First-principles data

When GaBP2 (#156) (+3% biaxial strain in the (0001) plane) is calculated with revTPSS, the volume is 16.5 Å³ per atom.

We ran SG4 on AgRhS2 (P-3m1) and found that its volume is 16.4 Å³ per atom.

When Hf3TaO (#221) is calculated with GGA-PBEsol, the volume is 17.0 Å³ per atom.

When Rb2Se (#43) is calculated with r2SCAN meta-GGA, the volume is 41.3 Å³ per atom. Experimentally, Rb2Se (Fm-3m) has a volume of 42.97 Å³/atom (diffraction).

We ran PET-OMat-S (machine-learned potential) on Ti2ZrVGe2 (P-4m2) (-0.5% biaxial strain in the (001) plane) and found that its volume is 16.8 Å³ per atom.

When Cu2CdSiS2Te2 (#42) (at 2 GPa) is calculated with GGA-PBEsol, the volume is 22.0 Å³ per atom.

When Tl3In5S4 (#156) is calculated with r2SCAN meta-GGA, the volume is 27.9 Å³ per atom.

When Rh3Ge2 (#164) is calculated with PET-MAD-S 1.6 (machine-learned potential), the volume is 14.9 Å³ per atom.

We ran PET-OMat-S (machine-learned potential) on Zr2TaIn (#123) and found that its volume is 21.5 Å³ per atom.

When ordered Na0.5Li1.5Te (#115) is calculated with r2SCAN meta-GGA, the volume is 25.3 Å³ per atom.

We ran r2SCAN+D3(BJ) on LaSc2F3At6 (#8) and found that its volume is 29.0 Å³ per atom.

When FrLiCuPo2 (#119) is calculated with r2SCAN meta-GGA, the volume is 32.9 Å³ per atom.